Computed values

Measurements on V2O5 (Pmmn) find a volume of 12.65 Å³/atom (diffraction). r²SCAN+D3(BJ) gives shcherbinaite (V2O5) a volume of 12.4 Å³ per atom.

PBEsol predicts that NbZrB2 in Amm2, orthorhombic has an energy of formation of -0.78 eV per atom.

PBEsol predicts that CoAg3Au3In5 in P3m1, trigonal has a density of states within about 0.4 eV of the Fermi level of 0.618 states/eV per atom, a spin polarisation near the Fermi level of -37.70 % and a largest spin moment on one atom of 1.697 μB.

PBEsol gives Nb2Co2GaAs in I-42d, tetragonal an energy of formation of -0.55 eV per atom.